Computed values

InLa₂Ge₂ [P4/mbm] | GGA-PBEsol | formation energy from the elements: -0.8 eV atom⁻¹
Bi₄Pd₃La₃ [I4̄3d] | r²SCAN+rVV10 | formation energy from the elements: -1.0 eV atom⁻¹
InMg₄LaCa₄ [P4/m] | r2SCAN meta-GGA | formation energy from the elements: -0.2 eV atom⁻¹
Mo₂FeCsO₈ [C2/m] | r²SCAN+U | formation energy from the elements: -2.0 eV atom⁻¹
Pt₂PbO₆ [Pmn2₁] | r2SCAN meta-GGA | formation energy from the elements: -0.7 eV atom⁻¹
HfZrO2F4 [C2] | r2SCAN meta-GGA | formation energy from the elements: -3.9 eV atom⁻¹
AgLi₂F₄ [I4/mmm] | r2SCAN meta-GGA | formation energy from the elements: -2.3 eV atom⁻¹
Cu₃NiLi₂ [R3̄m] | r2SCAN meta-GGA | formation energy from the elements: 0.0 eV atom⁻¹
VCo5Pt2 [Pmmn] | r2SCAN meta-GGA | formation energy from the elements: -0.2 eV atom⁻¹
Al₄RhMn₃ [Im3̄m] | r2SCAN meta-GGA | formation energy from the elements: -0.5 eV atom⁻¹
MgNbI6 [F222] | r²SCAN+rVV10 | formation energy from the elements: -0.8 eV atom⁻¹
BiSnMgLi₅ [R3m] | GGA-PBE | formation energy from the elements: -0.4 eV atom⁻¹
Nb₅Se₂ [I4/mmm] | r2SCAN meta-GGA | formation energy from the elements: -0.5 eV atom⁻¹
Co₂FeV [P4/mmm] | r2SCAN meta-GGA | formation energy from the elements: -0.2 eV atom⁻¹
CrAgF₆ [P1̄] | r²SCAN+U | formation energy from the elements: -2.2 eV atom⁻¹
RhNiFe₆ [P4/mmm] | r2SCAN meta-GGA | formation energy from the elements: -0.1 eV atom⁻¹
SnSO3 [R-3] | r²SCANh | formation energy from the elements: -1.2 eV atom⁻¹
Sn₂Y [Cmcm] | r2SCAN meta-GGA | formation energy from the elements: -0.6 eV atom⁻¹ [experimental value: formation enthalpy -194.5 kJ/mol (direct isoperibol calorimetry)]
half-Heusler NiTiSb | r²SCAN+rVV10 | formation energy from the elements: -0.6 eV atom⁻¹
ordered Hg₀.₇₅Cd₀.₂₅Sb [P2₁] | r2SCAN meta-GGA | formation energy from the elements: 0.0 eV atom⁻¹
V₂Pd₃F₁₂ [R3̄] | r²SCAN+U | formation energy from the elements: -2.2 eV atom⁻¹
Pt₄Ac₇As₆ [R3̄m] | r2SCAN meta-GGA | formation energy from the elements: -1.5 eV atom⁻¹
MnCuF₆ [P2/c] | r2SCAN meta-GGA | formation energy from the elements: -2.3 eV atom⁻¹
TaLiOCl₄ [C2/c] | r²SCAN+rVV10 | formation energy from the elements: -2.1 eV atom⁻¹